According to hybrid DFT (HSE06), W2RuNi2Si4 (11-20) (P3m1, no. 156) (7.8-Å-thick slab) (remark: doubtful: it includes the strain energy of another functional's geometry) has a surface formation energy of 1.98 J m-2.
At the hybrid DFT (HSE06) level, Al substituting for Ga in CoGaSn (F-43m) (1 in 8) shows a substitutional energy of -0.29 eV.
As measured, MgB7 (Imma) has a band gap of 1.9 eV (single crystal, UV-vis spectroscopy). At the hybrid DFT (HSE06) level, MgB7 (C2/m, no. 12) shows a calculated max. energy gap near E_F of 2.160 eV and a calculated E_LUMO − E_HOMO of 2.160 eV.
At the SCAN level, a sheet of InAsS3 shows a VBM depth below vacuum of 6.10 eV.
At the WC level, La incorporated on the Y sublattice (LaY) in M-YNbO4 (1/8 substitution) (remark: doubtful: it includes the strain energy of another functional's geometry) shows a substitutional energy of 0.60 eV.
According to DFT-PBEsol, Mg4YPt5 (P4/mmm, no. 123) has an E_form of -0.85 eV/atom.
According to DFT (r2SCAN), a neutral Cd monovacancy (VCd) (site 2 of 6) in ordered Mg0.125Cd0.75Hg0.125Te (P1, no. 1) (32-atom supercell, referenced to the pure elements) has a formation energy of 2.98 eV.
At the mBEEF level, Tl2HgSnTe4 (100) (I-42m, no. 121) (4.2-Å-thick slab) shows a VBM depth below vacuum of 5.42 eV.
According to DFT (r2SCAN), ordered W0.5Mo0.5Si2C3 (P3m1, no. 156) has a density of states within about 0.4 eV of the Fermi energy of 0.291 states/eV per atom.
At the PET-OMat-S (machine-learned potential) level, SrIrIn2Ga2 (Pmma) shows an E_form of -0.45 eV/atom.
At the hybrid DFT (HSE06) level, a neutral Nb monovacancy (VNb) in Li5NbO5 (C2/c, no. 15) (simulation box of 44 atoms) shows a maximum host-atom displacement Δr_max of 1.595 angstrom.
According to hybrid DFT (HSE06), TiNb2Mo (Fm-3m) has a density of states within about 0.2 eV of the Fermi energy of 1.280 states/eV per atom and an average electron speed at the Fermi level of 5.056 10⁵ m/s.
According to r2SCAN50, ordered Sn0.5Ge0.0625Si0.4375 (P-4, no. 81) has a calculated max. energy gap near E_F of 2.441 eV and a calculated E_LUMO − E_HOMO of 2.441 eV.
According to DFT (r2SCAN), ilmenite-type NiTiO3 (11-20) (7.5-Å-thick slab) (remark: not the ground state) has a CBM depth below vacuum of 5.03 eV.
At the HISS level, GaAl3P3Bi (R3m) shows a Voigt–Reuss–Hill shear modulus of 47.77 GPa, a VRH-averaged elastic modulus E of 119.7 GPa, a C11 of 151.3 GPa, a C12 of 48.41 GPa, a C13 of 41.18 GPa and a C33 of 161.0 GPa.
At the BEEF-vdW level, Co incorporated on the Zr sublattice (CoZr) in BaZrO3 (I4/mcm, no. 140) (1/6 substitution) shows a net spin magnetic moment per cell of 1.002 μB and a largest on-site spin moment of 0.736 μB.